{"compound": "CoNi4Si10", "space_group": "Immm", "method": "WC", "density of states within about 0.4 eV of the Fermi level [states/eV per atom]": 0.234}
{"compound": "Li2GeS3", "space_group": "Cmc21", "method": "MACE-MPA-0+D3(BJ) (machine-learned potential)", "shear modulus (Hill average) [GPa]": 15.66, "Young's modulus (Hill average) [GPa]": 41.50, "Poisson's ratio (Hill average)": 0.325, "longitudinal speed of sound in a polycrystal [km/s]": 4.855, "transverse speed of sound in a polycrystal [km/s]": 2.471, "elastic Debye temperature [K]": 305.2}
{"compound": "laffittite (AgHgAsS₃)", "system": "-1.6% biaxial strain in the (010) plane", "measured": "unstrained AgHgAsS3 (Cc): volume 21.86 Å³/atom (diffraction)", "method": "SevenNet-0 (machine-learned potential)", "volume [Å³/atom]": 23.6}
{"compound": "CdI₂", "system": "nanosheet, -1.5% biaxial strain in its plane", "method": "LDA", "computed band gap [eV]": 2.24}